rhombohedral B2PBi [R3m]; PBEsol; density of electronic states g(E) within roughly 0.2 eV on either side of the Fermi level: 0.058 states/eV per atom; Voigt–Reuss–Hill shear modulus: 84.24 GPa; Hill Young's modulus EH: 202.6 GPa; stiffness matrix element C11: 231.4 GPa; stiffness matrix element C12: 55.19 GPa; stiffness matrix element C13: 44.58 GPa
CsCl-type FeV; r²SCAN (remark: doubtful); density of electronic states g(E) within roughly 0.2 eV on either side of the Fermi level: 0.871 states/eV per atom; mean Fermi speed: 3.692 10⁵ m/s; degree of spin polarisation around EF: 22.49 %; largest on-site spin moment: 2.506 μ_B [experiment: ordered moment 0.9 μB (for Fe, ordered alloy, sublattice average, slight atomic disorder, neutron diffraction)]
orthorhombic Nb3RuCN2 [Immm]; r²SCAN; density of electronic states g(E) within roughly 0.2 eV on either side of the Fermi level: 0.584 states/eV per atom
Sc3Au2Cu [P4/mmm]; r²SCAN; density of electronic states g(E) within roughly 0.2 eV on either side of the Fermi level: 0.638 states/eV per atom; Drude ħω_p (rms average over x, y and z): 5.249 eV; ħω_p,ab: 5.544 eV; Drude plasma frequency for light polarized along c: 4.603 eV; bulk resistivity × MFP, directional mean: 10.61 10⁻¹⁶ Ω m²; resistivity–mean free path product in the basal plane: 9.371 10⁻¹⁶ Ω m²
monoclinic Ni4InSb [C2/m], in the Ni4AgSb lattice; AM05; density of electronic states g(E) within roughly 0.2 eV on either side of the Fermi level: 0.658 states/eV per atom
cubic BaSrTiNbO6 [F-43m], in the BaSrZrNbO6 lattice; SCAN; density of electronic states g(E) within roughly 0.2 eV on either side of the Fermi level: 0.247 states/eV per atom
tetragonal CaFeRuGe2 [I-4m2]; optB86b-vdW; density of electronic states g(E) within roughly 0.2 eV on either side of the Fermi level: 0.742 states/eV per atom; degree of spin polarisation around EF: -51.44 %; largest on-site spin moment: 1.821 μ_B
LaGa6Al [P4/mmm]; HSE06 (remark: doubtful: the k-mesh, or the interpolation on it, may be too coarse); density of electronic states g(E) within roughly 0.2 eV on either side of the Fermi level: 0.357 states/eV per atom
cubic TiNbVW [F-43m]; r²SCAN; density of electronic states g(E) within roughly 0.2 eV on either side of the Fermi level: 1.608 states/eV per atom; mean Fermi speed: 3.859 10⁵ m/s
tetragonal Ti2Rh [I4/mmm], -3% strain along [001], no Poisson relaxation; PBEsol; density of electronic states g(E) within roughly 0.2 eV on either side of the Fermi level: 0.480 states/eV per atom; mean Fermi speed: 4.091 10⁵ m/s; E(ε) − E(0): 11.38 meV atom⁻¹; uniaxial tensile stress (negative in compression): -8.441 GPa
tetragonal Ca2AgIn [P4/mmm]; r²SCAN; density of electronic states g(E) within roughly 0.2 eV on either side of the Fermi level: 0.611 states/eV per atom; Drude ħω_p (rms average over x, y and z): 5.507 eV; ħω_p,ab: 5.943 eV; Drude plasma frequency for light polarized along c: 4.510 eV; bulk resistivity × MFP, directional mean: 12.67 10⁻¹⁶ Ω m²; resistivity–mean free path product in the basal plane: 11.76 10⁻¹⁶ Ω m²
orthorhombic CrNi2 [Cmcm]; PBEsol; density of electronic states g(E) within roughly 0.2 eV on either side of the Fermi level: 0.792 states/eV per atom
rhombohedral Y2SbTe [R-3m]; PBEsol; density of electronic states g(E) within roughly 0.2 eV on either side of the Fermi level: 0.392 states/eV per atom; mean Fermi speed: 6.818 10⁵ m/s; Voigt–Reuss–Hill shear modulus: 36.35 GPa; Hill Young's modulus EH: 92.10 GPa; stiffness matrix element C11: 113.3 GPa; stiffness matrix element C12: 34.26 GPa
tetragonal CaY2SbN [P4/mmm]; HSE06; density of electronic states g(E) within roughly 0.2 eV on either side of the Fermi level: 0.512 states/eV per atom
hexagonal Mo2Al2C [P63/mmc]; r2SCAN+rVV10+SOC; density of electronic states g(E) within roughly 0.2 eV on either side of the Fermi level: 0.346 states/eV per atom
tetragonal Pd3Au [I4/mmm]; HISS (remark: doubtful: it relaxed to a cell whose proportions differ from the given one's by over 8%); density of electronic states g(E) within roughly 0.2 eV on either side of the Fermi level: 0.663 states/eV per atom; mean Fermi speed: 5.249 10⁵ m/s
hexagonal WPd3 [P63/mmc], in the WRh3 lattice; r2SCAN+rVV10; density of electronic states g(E) within roughly 0.2 eV on either side of the Fermi level: 0.771 states/eV per atom
Heusler NbCo2Al [Fm-3m]; BEEF-vdW; density of electronic states g(E) within roughly 0.2 eV on either side of the Fermi level: 0.268 states/eV per atom; mean Fermi speed: 3.599 10⁵ m/s; degree of spin polarisation around EF: 94.60 %; largest on-site spin moment: 1.044 μ_B [experiment: ordered moment 0.67 μB (for Co)]
cubic TiNi2 [Fd-3m]; HISS+SOC; density of electronic states g(E) within roughly 0.2 eV on either side of the Fermi level: 0.394 states/eV per atom; Voigt–Reuss–Hill shear modulus: 77.11 GPa; Hill Young's modulus EH: 206.5 GPa; stiffness matrix element C11: 340.6 GPa; stiffness matrix element C12: 150.1 GPa; stiffness matrix element C44: 66.92 GPa
cubic La3CAs [Pm-3m]; HISS+SOC; density of electronic states g(E) within roughly 0.2 eV on either side of the Fermi level: 0.554 states/eV per atom
cubic OsPdSb [F-43m]; r2SCAN+SOC; density of electronic states g(E) within roughly 0.2 eV on either side of the Fermi level: 0.530 states/eV per atom; mean Fermi speed: 5.903 10⁵ m/s
RhCu2In [P4/mmm]; HSE06; density of electronic states g(E) within roughly 0.2 eV on either side of the Fermi level: 0.188 states/eV per atom; mean Fermi speed: 7.898 10⁵ m/s
cubic LiZnSn [F-43m]; PBEsol; density of electronic states g(E) within roughly 0.2 eV on either side of the Fermi level: 0.365 states/eV per atom; mean Fermi speed: 11.45 10⁵ m/s; Voigt–Reuss–Hill shear modulus: 10.73 GPa; Hill Young's modulus EH: 29.75 GPa; stiffness matrix element C11: 54.47 GPa; stiffness matrix element C12: 37.92 GPa
Al2Sn2Se3S [Fmm2]; LDA; density of electronic states g(E) within roughly 0.2 eV on either side of the Fermi level: 0.266 states/eV per atom
NiAl [Pmmn]; LDA; density of electronic states g(E) within roughly 0.2 eV on either side of the Fermi level: 0.472 states/eV per atom; mean Fermi speed: 5.175 10⁵ m/s
orthorhombic BaMgAl2Si [Imm2]; SCAN+rVV10; density of electronic states g(E) within roughly 0.2 eV on either side of the Fermi level: 0.259 states/eV per atom
trigonal Ti4Ga2CN [P-3m1]; PBEsol (remark: doubtful: the average over energy may be far from the value at the Fermi level itself, and can even change the other way); density of electronic states g(E) within roughly 0.2 eV on either side of the Fermi level: 0.411 states/eV per atom
tetragonal Ti2TaWN2 [P4mm]; LDA (VWN); density of electronic states g(E) within roughly 0.2 eV on either side of the Fermi level: 0.898 states/eV per atom
trigonal ScGe2InSe5 [P3m1]; r2SCAN+rVV10; density of electronic states g(E) within roughly 0.2 eV on either side of the Fermi level: 0.275 states/eV per atom
monoclinic Sn3SiGe4 [Cm], +3% strain along [001], no Poisson relaxation; HSE06; density of electronic states g(E) within roughly 0.2 eV on either side of the Fermi level: 0.034 states/eV per atom; E(ε) − E(0): 7.727 meV atom⁻¹; uniaxial tensile stress (negative in compression): 3.026 GPa
orthorhombic TiIr [Cmmm]; MS-B86bl; density of electronic states g(E) within roughly 0.2 eV on either side of the Fermi level: 0.634 states/eV per atom; mean Fermi speed: 3.635 10⁵ m/s
YZn2Si2 [C2/m], on the lattice of YAl2Si2; LDA+SOC; density of electronic states g(E) within roughly 0.2 eV on either side of the Fermi level: 0.310 states/eV per atom